We ran PET-OMat-S (machine-learned potential) on Gd2Au2GaBi (P-6m2) and found that its bulk modulus B is 62 GPa.
We ran GGA-PBE on ordered Si0.5Sn0.5 (P6_3mc, no. 186) and found that its bulk modulus B is 54 GPa.
When Ga7As6Sb (R3m, no. 160) is calculated with PET-OMAD-S (machine-learned potential), the bulk modulus B is 60 GPa.
When CdRuPBi (R3m, no. 160) is calculated with PET-OMAD-S (machine-learned potential), the bulk modulus B is 72 GPa.
When δ′-niobium nitride (P6_3/mmc, no. 194) is calculated with DFT-LDA, the bulk modulus B is 358 GPa. When NbN (hexagonal epsilon-NbN, P63/mmc) is measured, the bulk modulus is 373.3 GPa (ceramic, 300 K, ultrasonic interferometry).
We ran PET-OMat-S (machine-learned potential) on cubic rubidium sulfide and found that its bulk modulus B is 16 GPa.
We ran MACE-MPA-0 (machine-learned potential) on Al2CoTi (P4/mmm, no. 123) and found that its bulk modulus B is 149 GPa.
We ran PET-OMat-S (machine-learned potential) on NiMgCa2O6 (P4/mmm, no. 123) and found that its bulk modulus B is 104 GPa.